We ran DFT-PBE on the (11-20) surface of AlGa2In2As5 (space group R3m) (6.3 Å thick layer) and found that its mean distance to the nearest neighbour is 2.513 Å, its distance between the film's outermost nuclei is 4.906 Å and its shortest distance between two atoms is 2.451 Å. When NbMo2ReS8 (space group Pmm2) is calculated with r2SCAN+D3(BJ), the volume is 17.9 Å³ per atom. We ran DFT (LDA) on Ru (space group Fm-3m) and found that its density of states within about 0.2 eV of the Fermi level is 1.105 states/eV per atom and its mean Fermi velocity is 6.674 10⁵ m/s. We ran DFT-PBEsol on the (001) surface of MnP-type NiSi (space group Pnma) (5.5 Å film) and found that its density of states within about 0.2 eV of the Fermi level is 0.586 states/eV per atom. We ran DFT-PBE on neutral oxygen at an interstitial site in Hf3CN2 (space group I4/mmm) (cell size N_atoms = 30) and found that its density of states within about 0.4 eV of the Fermi level is 0.213 states/eV per atom. We ran DFT-PBE on Nb4LiNa3O12 (space group R3) and found that its mean electron effective mass is 1.05 electron masses. We ran Stillinger-Weber (force field) on Zn4TeSe2S (space group P-42m) and found that its bulk modulus is 76 GPa. We ran DFT-PBE on Be4SeS3 (space group P-43m) and found that its static dielectric constant is 7.5. When AlN (F-43m) is measured, the smallest direct gap is 5.93 eV (film, spectroscopic ellipsometry). When the (11-20) surface of layered hexagonal AlN (9.9 Å thick layer) is calculated with HSE06@PBE, the calculated smallest direct gap is 3.222 eV. We ran DFT (LDA) on the (11-20) surface of Al4CuRu (space group R-3m) (6.1 Å thick layer) and found that its mean distance to the nearest neighbour is 2.442 Å, its distance between the film's outermost nuclei is 4.207 Å and its shortest distance between two atoms is 2.424 Å. We ran DFT-PBEsol on gallium incorporated on the zinc sublattice (site 4 of 4) in Zn4Hg3Se2Te5 (space group Cm) (1 of 12 replaced) and found that its lattice constant a is 7.560 Å, its lattice constant b is 4.351 Å, its lattice constant c is 25.12 Å, its mean distance from the doped site to its 4 nearest neighbours is 2.688 Å and its change in volume per atom is 0.998 %. When Zn2LiAu (space group Fm-3m) is calculated with r2SCAN+D4, the density of states within about 0.4 eV of the Fermi level is 0.261 states/eV per atom. When the (001) surface of GeSb (space group Fm-3m) (8.6 Å thick layer) is calculated with DFT-PBEsol, the mean distance to the nearest neighbour is 2.795 Å, the distance between the film's outermost nuclei is 5.664 Å and the shortest distance between two atoms is 2.757 Å. We ran DFT-PBEsol on the (10-10) surface of AuPd (space group R-3m) (5.7 Å thick layer) and found that its mean distance to the nearest neighbour is 2.726 Å, its distance between the film's outermost nuclei is 4.851 Å and its shortest distance between two atoms is 2.668 Å. We ran DFT (LDA) on a neutral antimony vacancy defect (site 2 of 3) in ScSb3Se4Te2 (space group Cm) (cell size N_atoms = 30) (remark: doubtful) and found that its net spin moment of the cell is 0.000 μB and its largest spin moment on one atom is 0.000 μB. When Zr2Se3S (space group P21) is calculated with r2SCAN+D3(BJ), the formation energy is -1.57 eV per atom. We ran PW91 on Pb3S2Se (space group P-3m1) (remark: doubtful: the gap is so narrow that the bands may be inverted) and found that its mean electron effective mass is 0.12 electron masses. When a sheet of Ti2S3Se (space group Cm) (3 layers) is calculated with DFT (LDA) (remark: doubtful), the ionization potential is 6.03 eV. When a (0001) slab of TaGe2 (~11 Å thick, outermost Ge replaced by Si) is calculated with DFT-PBEsol, the work function is 4.38 eV. When NiSb2 (Pnnm) is measured, the formation enthalpy is -74.1 kJ/mol (ε). When nisbite (NiSb2) is calculated with DFT-PBEsol, the formation energy is -0.23 eV per atom. When the (100) surface of MoP2 (space group C2/m) (11.1 Å film) is calculated with MACE-MPA-0 (machine-learned potential), the surface energy is 1.50 J/m². We ran DFT-PBEsol on InTaS2Se2 (space group P21/c) and found that its shortest distance between two atoms is 2.385 Å. In experiments on Zr (α (hcp), P63/mmc), the mean surface energy is 1.9 J/m². When the (0001) surface of α-Zr (12.9 Å thick layer) is calculated with DFT-PBEsol (remark: doubtful: it includes the strain energy of another functional's geometry), the surface energy is 1.73 J/m². When a two-dimensional (2D) nanosheet of WCu2S2Se2 (space group Cmm2) (2 ML) is calculated with PBE+D3(BJ), the mean electron effective mass is 1.33 electron masses. When the (001) surface of PtBaSi (space group P213) (6.6 Å thick layer) is calculated with DFT-PBEsol, the density of states within about 0.2 eV of the Fermi level is 0.456 states/eV per atom. When PbGeSi4N8 (space group Pm) is calculated with PBE+D3(BJ) (remark: doubtful: it includes the strain energy of another functional's geometry), the energy of mixing from GeSi2N4 and PbSi2N4 in the Pm structure is 36.29 meV/atom. We ran DFT-PBEsol on the (11-20) surface of AlGaNAs (space group P3m1) (7.0 Å thick layer) and found that its mean distance to the nearest neighbour is 2.011 Å, its distance between the film's outermost nuclei is 6.680 Å and its shortest distance between two atoms is 1.833 Å. We ran DFT-r2SCAN on a neutral titanium vacancy defect (8-fold site) in Ti5Ge3 (space group P63/mcm) (cell size N_atoms = 32) and found that its density of states within about 0.4 eV of the Fermi level is 0.701 states/eV per atom. We ran PBE+D3(BJ) on a two-dimensional (2D) nanosheet of LiOH (space group P4/nmm) (1-layer) and found that its cleavage energy is 0.43 J/m². When Al2PAs (space group Pm) is calculated with PET-MAD-S 1.6 (machine-learned potential), the volume is 21.7 Å³ per atom. In the lab, LiTaO3 (R3c) shows a band gap of 4.7 eV. When LiTaO3 (space group C2/m) is calculated with LAK, the calculated band gap is 4.88 eV. When SnGeSi (space group P3m1) is calculated with DFT (LDA), the density of states within about 0.4 eV of the Fermi level is 0.078 states/eV per atom.